First-principles data

PET-MAD-S 1.6 (machine-learned potential) predicts that aluminum antimonide (AlSb) in P4/mmm has a volume per atom of 23.8 A^3/atom. Experiment gives AlSb (F-43m) a volume of 28.86 Å³/atom (diffraction).

MACE-MPA-0+D3(BJ) (machine-learned potential) predicts that HfSSe in P-3m1 (P-3m1 ordered phase, 25% dissimilar pairs) has a total energy minus that of the P3m1 configuration in which 25% of pairs are unlike of -10.51 meV/atom.

PBEsol gives CGe3 in P-4m2 a lowest optical phonon frequency at Γ (imaginary shown as negative) of 57.72 cm-1.

GFN1-xTB (tight binding) gives ordered W0.75Mo0.25SSe in P3m1 (-2.4% [1-100] uniaxial strain) (remark: doubtful) an effective mass of electrons of 0.92 m0.

LDA predicts that CMoSiW in P3m1 has a volume per atom of 12.1 A^3/atom.

revPBE gives ordered Zr0.5Ti0.5Si2 in Amm2 a volume per atom of 15.8 A^3/atom.

EAM (force field) predicts that CoPtNi in P3m1 has an isotropic shear modulus μ (Hill approximation) of 57.77 GPa, an isotropic Young's modulus in the Voigt–Reuss–Hill (VRH) scheme of 157.2 GPa, a single-crystal elastic constant C11 of 288.2 GPa, a single-crystal elastic constant C12 of 155.9 GPa, a single-crystal elastic constant C13 of 129.4 GPa and a single-crystal elastic constant C33 of 280.6 GPa.

PBE gives C5Ta4W in R-3m (biaxially strained by -0.75% in the (0001) plane) an out-of-plane strain normal to (0001) of 0.632 %.

PBE predicts that L10 PtZn in P4/mmm (-1.2% biaxial strain in the (001) plane) (remark: without LO-TO splitting) has a highest Γ-point phonon frequency of 193 cm-1.

PBE gives CsAuBr2Cl in Cm a volume per atom of 36.0 A^3/atom.

LDA predicts that ordered CuZnAs0.25P0.75 in P-43m (biaxially strained by +3% in the (001) plane) has a mean density of states in a window of roughly ±0.4 eV centred on EF of 0.109 states/eV per atom and a half-trace of the in-plane stress tensor (compression negative) of 2.649 GPa.

PBEsol gives Ba2O6ScTa in Pmm2 (+3% [100] uniaxial strain) (remark: doubtful) a directional harmonic mean hole mass ⟨1/mh*⟩⁻¹ of 1.653 m0, a strain energy of 9.910 meV/atom and a uniaxial stress (+ tensile, − compressive) of 7.617 GPa.

HSE06@PBE gives Ba2BiNbO6 in Amm2 a computed band gap of 1.59 eV. In the lab, Ba2BiNbO6 (double perovskite, R-3) shows a band gap of 2.8 eV (film, 300 K, UV-vis-NIR absorption).

MS2 predicts that BGaIn2N4 in Pm has a computed direct gap Eg,dir of 0.476 eV.

GFN1-xTB (tight binding) predicts that ordered Si0.5Ge0.5 in Pmm2 has a volume per atom of 23.1 A^3/atom.

r2SCAN gives BaPb3 in R-3m a cell parameter a of 7.389 Å, a unit cell dimension c of 26.10 Å, a volumetric mass density of 9.189 g/cm3, an average nearest-neighbour interatomic distance of 3.380 Å, a shortest Pb–neighbor distance in the first coordination shell of 3.164 Å and a distance from lead to the furthest atom in its first coordination sphere of 4.226 Å. Experiment gives it a = 7.287, c = 25.77 Å (hR9) and a density of 9.62 g/cm³ (Mg3In type, single crystal, X-ray density, single-crystal X-ray diffraction).

MACE-MPA-0 (machine-learned potential) predicts that CoRh in P-6m2 has a single-crystal elastic constant C44 of 97.79 GPa, a Voigt-Reuss-Hill Poisson ratio ν_VRH of 0.280, a polycrystalline longitudinal sound velocity of 6.053 km/s, a speed of sound (shear waves, polycrystal) of 3.346 km/s and a Debye characteristic temperature from elastic data of 473.3 K.

PBE gives Al3CrO6 in R3 (remark: doubtful: the k-points may have missed a band edge, or a crossing of bands) an effective mass of electrons of 2.76 m0.

GLLB-SC gives rock-salt lithium fluoride (under 20 GPa pressure) (remark: doubtful) a directional harmonic mean hole mass ⟨1/mh*⟩⁻¹ of 2.549 m0.

PBEsol predicts that Ti2NiAl5 in P2 (at 16 GPa) has a mean density of states in a window of roughly ±0.2 eV centred on EF of 0.555 states/eV per atom.

PET-OMAD-S+D3(BJ) (machine-learned potential) predicts that ordered InP0.8As0.2 in I-4 has a volume per atom of 25.2 A^3/atom.

LDA predicts that a two-dimensional (2D) nanosheet of S6SnTaV has a cell parameter a of 6.034 Å, an average nearest-neighbour interatomic distance of 2.395 Å and a vertical height h between the lowest and highest atoms of 2.811 Å.

MACE-MPA-0 (machine-learned potential) predicts that CN5Ti6 in C2/m (biaxially strained by +1% in the (100) plane) has a strain energy of 3.248 meV/atom and a half-trace of the in-plane stress tensor (compression negative) of 5.365 GPa.

PBE gives Hf2N6TiZr3 in Cm (+1.5% biaxial strain parallel to (001), zero out-of-plane strain) a mean density of states in a window of roughly ±0.4 eV centred on EF of 0.358 states/eV per atom.